The (110) surface of ScInN2 in P4/mmm (11.3 Å film) was studied in revPBE, where its calculated minimum direct band gap equals 0.787 eV.
orthorhombic Sn₃ZnO₄ in Pmm2 was studied in HSE06@PBE, where its calculated minimum direct band gap equals 2.286 eV.
Within HSE06@PBE, a sheet of Bi3SbTe6 in Pm (1 layer) is found to have a calculated minimum direct band gap of 1.567 eV.
the orthorhombic Si₃Ge₂Sn (100) surface in Imm2 (hydrogen-terminated film, 4.1 Å thick) was studied in SCAN, where its calculated minimum direct band gap equals 1.761 eV.
The (110) surface of NbN in I41md (6.2 Å film) was studied in GGA-PBE, where its calculated minimum direct band gap equals 0.264 eV.
Experiment gives MgZnO2 (alloy, P63mc) a band gap of 4.5 eV (film). Within HSEsol, the rhombohedral MgZnO₂ (112̄0) surface in R3m (8.2 Å thick) is found to have a calculated minimum direct band gap of 3.553 eV.
When PbBr2 (Pnma) is measured, the band gap is 4.23 eV (from exciton spectrum). Within HSE06, orthorhombic PbBr₂ in Cmce (remark: doubtful: a label or description may not fit the structure that was computed) is found to have a calculated minimum direct band gap of 3.447 eV.
When bulk Sb2SeTe2 (R-3m) is measured, the band gap is 0.34 eV (296 K, optical transmission). Within HSE06, an atomically thin sheet of tetradymite-type Sb₂SeTe₂ (number of layers: 2) is found to have a calculated minimum direct band gap of 0.675 eV.
monoclinic La₂YScO₆ in Cm was studied in HSE06, where its calculated minimum direct band gap equals 5.090 eV.
Within r²SCAN, the rhombohedral In₂PAs (112̄0) surface in R3m (4.3 Å thick) is found to have a calculated minimum direct band gap of 2.000 eV.
Measurements on Cu2HgI4 (I-42m) find a band gap of 1.96 eV (film, optical measurement). the beta-Cu₂HgI₄ (101) surface (5.4 Å thick) was studied in GGA-PBEsol, where its calculated minimum direct band gap equals 1.390 eV.
the tetragonal CsNaAu₂ (110) surface in P4/mmm (5.6 Å thick) was studied in GGA-PBE, where its calculated minimum direct band gap equals 0.850 eV.
When GeSe (Pnma) is measured, the smallest direct gap is 1.52 eV (nanostructure, 4 layers, diffuse reflectance). Within HSE03, an atomically thin sheet of α-GeSe (1-layer-thick film) is found to have a calculated minimum direct band gap of 1.442 eV.
When bulk Nb2O5 (orthorhombic T-phase, Pbam) is measured, the band gap is 3.42 eV (powder, UV-vis spectroscopy). The (010) surface of Nb2O5 in Pmmn (6.4 Å film) was studied in GGA-PBEsol, where its calculated minimum direct band gap equals 2.826 eV.
Within HSE06, a sheet of TiSn2S3Se3 in R3 (2 layers) is found to have a calculated minimum direct band gap of 1.238 eV.
Experiment gives bulk InGaP2 (alloy, F-43m) a band gap of 1.9 eV (295 K). the trigonal InGaP₂ (112̄0) surface in P3m1 (8.0 Å thick) was studied in HSE06@PBE, where its calculated minimum direct band gap equals 2.520 eV.
the tetragonal Sr₂TiSnO₆ (100) surface in P4/mbm (11.3 Å thick) was studied in r²SCAN, where its calculated minimum direct band gap equals 2.954 eV.
trigonal Al₃SbAs₂ in P3m1 was studied in GGA-PBEsol, where its calculated minimum direct band gap equals 0.534 eV.
Within PBE+D3(BJ), monoclinic Hf₃ZrSSe₇ in Cm is found to have a calculated minimum direct band gap of 0.273 eV.
The (10-10) surface of Cd3MgZn2O6 in P31m (10.1 Å film) was studied in GGA-PBEsol, where its calculated minimum direct band gap equals 0.940 eV.
Experimentally, bulk ReSSe (alloy, P-1) has an optical gap of 1.39 eV (exciton peak in optical absorption). A sheet of ReSSe in P-1 (1 layer) was studied in HSE06@PBE, where its calculated minimum direct band gap equals 1.938 eV.
The (100) surface of YGaAlN3 in P21 (10.2 Å film) was studied in HSE06@PBE, where its calculated minimum direct band gap equals 2.937 eV.
An atomically thin sheet of monoclinic SnGeSe₂ in P2₁/m (number of layers: 4) was studied in LDA, where its calculated minimum direct band gap equals 0.806 eV.
Within PBE+D3(BJ), an atomically thin sheet of monoclinic BiSb₃STe₅ in Cm (1-layer-thick film) is found to have a calculated minimum direct band gap of 0.640 eV.
the orthorhombic SrBiO₂Br (100) surface in Cmcm (11.7 Å thick) was studied in HSE06, where its calculated minimum direct band gap equals 2.718 eV.
monoclinic BiSbTe₃ in Cm was studied in PBE+D3 (remark: doubtful: the gap is so narrow that the bands may be crossed or inverted), where its calculated minimum direct band gap equals 0.073 eV.
Within HSE06, the (11-20) surface of delafossite LaCuO2 in R-3m (7.6 Å film) is found to have a calculated minimum direct band gap of 3.482 eV.
A sheet of Janus SnSSe in P3m1 (4 layers) was studied in HSE06, where its calculated minimum direct band gap equals 1.636 eV.
Within PBEsol+U, the orthorhombic TiSiO₄ (100) surface in Cmmm (6.2 Å thick) is found to have a calculated minimum direct band gap of 3.603 eV.
When bulk CdSe (zincblende, F-43m) is measured, the band gap is 1.7 eV (300 K). Within PBE0@PBE, the (110) surface of zinc-blende CdSe in F-43m (17.2 Å film) is found to have a calculated minimum direct band gap of 2.499 eV.
Within GGA-PBEsol, the cubic Mg₂OsH₆ (111) surface in Fm3̄m (15.3 Å thick) is found to have a calculated minimum direct band gap of 3.214 eV.
A (001) thin film of MgS (~10 Å thick, outermost Mg replaced by Sr) was studied in GGA-PBEsol, where its calculated minimum direct band gap equals 1.858 eV.